* diamond (carbon): DFT-PBEsol mean atomic volume 5.6 A^3/atom; vs expt.: volume 5.67 Å³/atom (293 K, diffraction)
* Ti3CN2 (Immm, no. 71): GFN1-xTB (tight binding) mean atomic volume 9.4 A^3/atom
* ordered Mg0.8Zn0.2S0.6Se0.4 (Cm, no. 8): DFT-r2SCAN mean atomic volume 23.3 A^3/atom
* ordered Mg0.2Cd0.2Zn0.6S (R3m, no. 160): DFT (LDA) mean atomic volume 20.2 A^3/atom
* SnC3Si12 (P3m1): PET-OMat-S (machine-learned potential) mean atomic volume 17.1 A^3/atom
* ordered In0.75Al0.25Sb (Cm, no. 8): DFT (LDA) mean atomic volume 32.3 A^3/atom
* HSnPO3 (Cc, no. 9): r2SCAN+rVV10 mean atomic volume 13.8 A^3/atom; vs expt.: volume 14.62 Å³/atom (295 K, diffraction)
* HfSnGe2O8 (Cm, no. 8): DFT-PBE mean atomic volume 12.5 A^3/atom
* ordered Ba0.5Sr0.5TiO3 (I4mm, no. 107): WC mean atomic volume 12.3 A^3/atom
* Ru2Ni3PtAl6 (Cm, no. 8): DFT-PBEsol mean atomic volume 12.7 A^3/atom
* TiFeB2 (Pmn2_1, no. 31): DFT-PBE (remark: not the ground state) mean atomic volume 9.2 A^3/atom
* Ti4O5 (I4/m, no. 87): DFT-PBE mean atomic volume 10.2 A^3/atom
* ordered Sc0.8Ga0.2N (C2/m, no. 12): DFT-PBEsol mean atomic volume 10.8 A^3/atom
* CoZnTe2 (R3m, no. 160): DFT-PBEsol mean atomic volume 25.0 A^3/atom
* fluorite-type PtGa2: MACE-MPA-0 (machine-learned potential) mean atomic volume 18.1 A^3/atom; vs expt.: volume 17.21 Å³/atom (diffraction)
* cotunnite HfO2 (Pnma): DFT-PBE mean atomic volume 10.0 A^3/atom; vs expt.: HfO2 (P21/c): volume 11.53 Å³/atom (diffraction)
* In2Ga4AlAuSb8 (Cm, no. 8): PET-MAD-S 1.6 (machine-learned potential) mean atomic volume 30.5 A^3/atom
* Cd4Te3Se (P-43m): DFT-PBEsol mean atomic volume 32.7 A^3/atom
* SrHfZn4Sb4 (P2/m): MACE-MPA-0 (machine-learned potential) (remark: doubtful: it relaxed to a cell whose proportions differ from the given one's by over 8%) mean atomic volume 24.5 A^3/atom
* calcium triphosphide (CaP3) (C2/m, no. 12): optB88-vdW mean atomic volume 20.4 A^3/atom
* PtPdNi2Si4 (Pm, no. 6): DFT-r2SCAN mean atomic volume 13.5 A^3/atom
* CrZnTe2 (R-3m, no. 166): DFT-PBEsol (remark: not the ground state) mean atomic volume 22.2 A^3/atom
* ordered AlAs0.5Sb0.5 (Pmm2, no. 25): DFT-PBEsol mean atomic volume 26.0 A^3/atom
* ordered Ga0.375Al0.625Sb0.375As0.625 (Cm, no. 8): PET-OMat-S+D3(BJ) (machine-learned potential) mean atomic volume 25.1 A^3/atom
* MgZn2S2Se (P3m1, no. 156): DFT-PBEsol mean atomic volume 21.4 A^3/atom
* α-scandium: PET-MAD-S 1.6 (machine-learned potential) mean atomic volume 25.2 A^3/atom; vs expt.: volume 25.00 Å³/atom (diffraction)
* InAl2AsBi2 (Cm, no. 8): SevenNet-0 (machine-learned potential) mean atomic volume 31.5 A^3/atom
* Cs2HF (R-3m, no. 166): DFT-PBE mean atomic volume 30.5 A^3/atom
* Ir2Pd (I4/mmm, no. 139): PET-OMAD-S (machine-learned potential) mean atomic volume 14.2 A^3/atom
* PtPd2Bi3 (R-3c, no. 167): AM05 mean atomic volume 22.5 A^3/atom
* Na2PtAs2 (Cmcm, no. 63): DFT-PBE mean atomic volume 22.9 A^3/atom
* ScV3NiN5 (Amm2, no. 38): MACE-MPA-0 (machine-learned potential) mean atomic volume 14.9 A^3/atom